DFT results

DFT (PBE) run on MnRu₃O₈ (No. 12), +3% biaxial strain in the (001) plane finished: density of states within about 0.4 eV of the Fermi level = 0.595 states/eV per atom, spin polarisation near the Fermi level = 3.40 %, largest spin moment on one atom = 2.354 μB, energy relative to the unstrained cell = 16.02 meV/atom, mean in-plane stress, positive in tension = 8.374 GPa
rev-vdW-DF2 run on WReS₂Se₂ (No. 156), at 1.5 GPa finished: density of states within about 0.2 eV of the Fermi level = 0.455 states/eV per atom
MACE-MPA-0 (machine-learned potential) run on CoFeLa₂O₆ (No. 2) finished: volume = 12.3 Å³ per atom
r2SCAN meta-GGA run on Os₂ThB₂ (No. 70), +0.5% biaxial strain in the (010) plane finished: volume = 15.3 Å³ per atom
DFT (PBE) run on TiZn₂GeO₆ (No. 146), on the lattice of Zn2SnGeO6 (remark: doubtful) finished: mean electron effective mass = 0.85 electron masses
revPBE run on C14 Mn₂Ti, -2% biaxial strain in the (0001) plane finished: density of states within about 0.4 eV of the Fermi level = 1.271 states/eV per atom
DFT (PBE) run on HFeSe₂ (No. 58), +2% biaxial strain in the (001) plane, other dimensions held finished: calculated band gap = 0.00 eV
DFT (PBE) run on CsCl-type PdMn finished: calculated band gap = 0.00 eV [observed: PdMn (P4/mmm): band gap 0 eV (metallic, no gap)]
DFT (PBEsol) run on NbTa₂C₃ (No. 38) finished: formation energy = -0.24 eV per atom
DFT (PBE) run on CrB-type VB, +0.75% biaxial strain in the (001) plane finished: density of states within about 0.2 eV of the Fermi level = 0.314 states/eV per atom, mean Fermi velocity = 3.828 10⁵ m/s, energy relative to the unstrained cell = 2.014 meV/atom, mean in-plane stress, positive in tension = 4.712 GPa
DFT (PBEsol) run on SnPdCdLi (No. 216) finished: lowest optical phonon at the zone centre (negative if imaginary) = 121.9 cm⁻¹
r2SCAN+rVV10 run on SnGe2N4 (Imma), -2% biaxial strain in the (001) plane finished: energy relative to the unstrained cell = 11.17 meV/atom, mean in-plane stress, positive in tension = -8.490 GPa
r2SCAN meta-GGA run on Au₂LaSi₂ (No. 139), -1.5% biaxial strain in the (001) plane, other dimensions held finished: density of states within about 0.2 eV of the Fermi level = 0.250 states/eV per atom, energy relative to the unstrained cell = 7.158 meV/atom, mean in-plane stress, positive in tension = -4.052 GPa
PET-OMAD-S (machine-learned potential) run on CuCa₂O₂Br₂, freestanding sheet finished: lowest optical phonon at the zone centre (negative if imaginary) = 55.67 cm⁻¹
HSE06 hybrid DFT run on CuClBr, freestanding sheet finished: net magnetic moment = 0.33 μB per atom
r2SCAN meta-GGA run on VZrSe₂Te₂, freestanding sheet (remark: doubtful) finished: formation energy = -0.94 eV per atom
DFT (PBEsol) run on Cd₃TeS₂ (No. 36), +3.6% uniaxial strain along [100], other dimensions held finished: energy relative to the unstrained cell = 7.422 meV/atom, uniaxial stress, positive in tension = 2.597 GPa
MACE-MPA-0 (machine-learned potential) run on CoGe (No. 62) finished: volume = 13.2 Å³ per atom
DFT (PBE) run on GeSi₈C₃ (No. 8) finished: shortest distance from C to its first shell of neighbours = 1.609 Å, longest distance from C to its first shell of neighbours = 2.010 Å
HSEsol run on NaSbSeTe, sheet, -2.4% uniaxial strain along a shortest lattice vector finished: electron affinity = 4.40 eV
r2SCAN meta-GGA run on Pb₂Ba₃O₇ (No. 69), on the lattice of Ba3Ti2O7 finished: hole mass (harmonic mean over directions) = 0.552 m_e
DFT (PBE) run on FeNiO2 (P4/mmm), -0.75% biaxial strain in the (001) plane finished: net magnetic moment = 1.50 μB per atom
DFT (PBEsol) run on TaSiC₂ (No. 156) finished: density of states within about 0.2 eV of the Fermi level = 0.220 states/eV per atom
DFT (PBE) run on CrCsP₂Se₇ (No. 5), -0.5% uniaxial strain along [100] finished: volume = 31.8 Å³ per atom
GFN1-xTB (tight binding) run on AgI (Fm-3m) finished: volume = 28.9 Å³ per atom [observed: AgI (P6mm): volume 34.45 Å³/atom (diffraction)]
r2SCAN meta-GGA run on rock-salt RbBr finished: volume = 41.5 Å³ per atom [observed: volume 40.65 Å³/atom (diffraction)]
r2SCAN meta-GGA run on AuAg3In (R3m), +1.5% biaxial strain in the (0001) plane, other dimensions held finished: mean distance to the nearest neighbour = 2.913 Å, shortest distance from Ag to its first shell of neighbours = 2.883 Å, longest distance from Ag to its first shell of neighbours = 3.068 Å
DFT (PBEsol) run on GaSc₂N₃ (No. 139) finished: lowest optical phonon at the zone centre (negative if imaginary) = 55.59 cm⁻¹
PBE+D3(BJ) run on W2MoS4Se2 (P3m1) finished: volume = 18.1 Å³ per atom
vdW-DF run on AgNaCl₂ (No. 123) finished: calculated band gap = 1.72 eV
DFT (PBE) run on SnPbS₂, freestanding sheet, +0.75% biaxial strain in its plane finished: hole mass (harmonic mean over directions) = 0.439 m_e, energy relative to the unstrained cell = 0.684 meV/atom, mean in-plane stress, positive in tension = 0.365 N/m
DFT (PBEsol) run on NaMgGa2Ge2 (P3m1) finished: volume = 19.3 Å³ per atom